First-principles data

Formula, Symmetry, Case, Theory, Remark, Result, expt.
Li2BeF4, Fd-3m, -, r2SCAN+rVV10, -, density 2.89 g/cm³; energy above competing phases 0 meV/atom; cohesive energy 4.88 eV/atom, -
Mg2TaO4, "P1, No. 1", -, r2SCAN, -, volume 11.3 Å³/atom, -
Ge2MoN4, "P63, No. 173", -, r2SCAN, -, formation energy 0.03 eV/atom, -
Fe5Co3, Im-3m, "double counting: fixed, bands: r2scan, kelvin: 600", "r2SCAN+DMFT at 600 K with a fixed double counting, paramagnetic", -, paramagnet's gap by DMFT 0.0 eV; paramagnet's largest lasting local moment along one axis by DMFT 2.23 μB; largest instantaneous local moment along one axis by DMFT 2.57 μB, -
Ca2Ag2SiO5, "P-1, No. 2", spin polarisation off, r2SCAN, -, computed band gap 0.67 eV, -
Lu2VO5, "C2/m, No. 12", -, r2SCAN+U, -, density 8.19 g/cm³; energy above competing phases 1 meV/atom, -
TlPb2O2I, "P21/m, No. 11", "light: 405, lifetime: 1, gap: HSE06, bands: semilocal", "HSE06, with r2SCAN's spin-orbit correction", -, computed band gap in the cell 2.63 eV, -
Pt2Cr3O7, "P3, No. 143", -, r2SCAN, -, bulk modulus 210 GPa, -
YPt4In2, "I4/mmm, No. 139", -, r2SCAN, -, net magnetic moment 0.00 μB/atom, -
BaSnN2, "P4/nmm, No. 129", -, r2SCAN, -, net magnetic moment 0.00 μB/atom, -
B2 BaSe, -, -, r2SCAN+rVV10, -, computed band gap 1.60 eV, BaSe (Fm-3m): band gap 3.6 eV
NiGa3O3, "P-3m1, No. 164", -, r2SCAN, -, volume 13.0 Å³/atom, -
TiCo2Be(10-11) surface, "R-3m, No. 166", -, r2SCAN, -, surface energy 2.70 J/m2, -
Sc3InSe4, "P2/m, No. 10", -, r2SCAN+rVV10, -, density 5.11 g/cm³; energy above competing phases 31 meV/atom; cohesive energy 4.96 eV/atom; states at Fermi level 0.32 per eV per atom, -
TiTaBi2, "P4bm, No. 100", -, r2SCAN+rVV10, -, largest atomic moment 1.20 μB; magnetisation 0.00 T; size of the spin polarisation at Fermi level 6 %, -
K5Fe7O13, "F23, No. 196", -, r2SCAN+U, -, bulk modulus 33 GPa, -
AgVNO5, "C2/m, No. 12", -, r2SCAN+U+rVV10, -, volume 12.3 Å³/atom, -
AgCu2AsS4(1 1 2) surface, "I-4, No. 82", -, r2SCAN, may be polar, surface energy 0.34 J/m2, -
HgNi6O7(01-15) surface, "P-3m1, No. 164", -, r2SCAN+U, -, surface energy 1.08 J/m2, -
FeAl3, "P4/mmm, No. 123", -, r2SCAN, -, largest atomic moment 1.31 μB; magnetisation 0.00 T; size of the spin polarisation at Fermi level 0.00 %; lead of parallel spins over the best other order -28 meV per magnetic atom, -
CsRb2TlAt4(11-20) surface, "R-3m, No. 166", -, r2SCAN+rVV10, -, surface energy 0.22 J/m2, -
Mn22CoB6, "Fm-3m, No. 225", -, r2SCAN, -, net magnetic moment 0.29 μB/atom, -
Ag5Co3F14, "R-3m, No. 166", -, r2SCAN, -, formation energy -1.75 eV/atom, -
LiCu5Al6Te12, "C2, No. 5", -, HSE06, -, computed band gap 2.32 eV, -